First-principles data

With SevenNet-l3i5 (machine-learned potential), we obtain for Al2Cu3Ru3 [R-3m, #166] a volume per atom of 13.6 Å3/atom. With GFN1-xTB (tight binding), we obtain for Ga2BeO4 [P2_1/m, #11] (+1.2% equibiaxial strain in (001)) a volume per atom of 11.9 Å3/atom. Calculations on rutile TiO2 [P42/mnm] with PBEsol yield a volume per atom of 10.4 Å3/atom. In the lab, TiO2 (P42/mnm) shows a volume of 10.38 Å³/atom (diffraction). Calculations on SnSb2P2I2 [R3m, #160] with PBE yield a volume per atom of 29.0 Å3/atom. Calculations on AuPd [R-3m, #166] with PBEsol yield a volume per atom of 15.9 Å3/atom. With Stillinger-Weber (force field), we obtain for HgZnSe2 [P3m1] a volume per atom of 25.3 Å3/atom. With PBEsol, we obtain for stannite Cu2ZnGeS4 [I-42m] (at 4 GPa) a volume per atom of 17.4 Å3/atom. Calculations on MnTiO3 [R3c] (-1.5% biaxial strain in the (0001) plane) with r²SCAN yield a volume per atom of 10.5 Å3/atom. When unstrained MnTiO3 (R-3) is measured, the volume is 10.89 Å³/atom (diffraction). Calculations on InVTe3 [P3m1] (-2% biaxial strain in the (0001) plane) with PBE+D3(BJ) yield a volume per atom of 28.6 Å3/atom. Calculations on AlGa3As2Sb2 [P1] (P1 order with 46% unlike pairs) with PBE yield a volume per atom of 26.9 Å3/atom. With TPSS, we obtain for Pd2SrAs2 [I4/mmm, #139] (pressure: 8 GPa) a volume per atom of 18.5 Å3/atom. With MACE-MPA-0 (machine-learned potential), we obtain for PdCoGeSi [Pmn2_1, #31] a volume per atom of 14.0 Å3/atom. With PET-MAD-S 1.6 (machine-learned potential), we obtain for Al3CoTi2 [P4mm, #99] (pressure: 5 GPa) a volume per atom of 14.0 Å3/atom. With PBE, we obtain for GeSi3C3Sn [Pmm2, #25] (uniaxially strained by -1.5% along [100]) a volume per atom of 13.7 Å3/atom. Calculations on In2ZnGeO6 [P-6m2, #187] with MACE-MPA-0 (machine-learned potential) yield a volume per atom of 12.5 Å3/atom. With PET-OMAD-S (machine-learned potential), we obtain for TiSiC2 [P3m1] (+2.4% biaxial strain in the (0001) plane) a volume per atom of 11.8 Å3/atom. With PBE, we obtain for Al2NiTa [I-4m2, #119] a volume per atom of 14.8 Å3/atom. Calculations on A15 Nb3Ge [Pm-3n] with PET-OMAD-S (machine-learned potential) yield a volume per atom of 16.7 Å3/atom. Measurements on it find a volume of 17.25 Å³/atom (diffraction). With SevenNet-l3i5 (machine-learned potential), we obtain for Hg6SSe5 [R3] a volume per atom of 30.2 Å3/atom. With PET-MAD-S 1.6 (machine-learned potential), we obtain for InGaP2 [P3m1] (P3m1 order with 38% unlike pairs) a volume per atom of 23.0 Å3/atom. With PBEsol, we obtain for Zr2CSn MAX phase a volume per atom of 17.7 Å3/atom. With MACE-MPA-0 (machine-learned potential), we obtain for ordered Y3In0.5Ga0.5N4 [C2/m, #12] (uniaxially strained by +0.8% along [010]) a volume per atom of 14.0 Å3/atom. With PBE, we obtain for IrPtSi2 [P21/m] (+2% biaxial strain in the (010) plane) a volume per atom of 15.2 Å3/atom. With TPSS, we obtain for SnCuIn2 [C2/m, #12] (pressure: 0.5 GPa) a volume per atom of 22.1 Å3/atom. With MS2, we obtain for Zn2Nb [Fd-3m, #227] a volume per atom of 14.5 Å3/atom. Experiment gives Zn2Nb (P63/mmc) a volume of 15.02 Å³/atom (diffraction). Calculations on BAl2N3 [P63mc] with PBEsol yield a volume per atom of 9.0 Å3/atom. With SevenNet-l3i5 (machine-learned potential), we obtain for PbFCl-type BaFCl a volume per atom of 24.3 Å3/atom. In experiments on it, the volume is 23.56 Å³/atom (diffraction). Calculations on Fe5Mn2 [R-3m, #166] with MACE-MPA-0 (machine-learned potential) yield a volume per atom of 10.9 Å3/atom. With r²SCAN, we obtain for Cs2HfI6 [Fm-3m] a volume per atom of 45.6 Å3/atom. As measured, it has a volume of 43.46 Å³/atom (diffraction). Calculations on B2 NiTi [Pm-3m, #221] with PBEsol yield a volume per atom of 13.1 Å3/atom. Measurements on NiTi (P21/m) find a volume of 13.70 Å³/atom (diffraction). With r²SCAN, we obtain for ScBa2SbO6 [P4/mmm, #123] a volume per atom of 14.0 Å3/atom. With PBE, we obtain for Co7Zr4Ge6 [Im-3m, #229] (+2.4% equibiaxial strain in (111)) a volume per atom of 14.9 Å3/atom.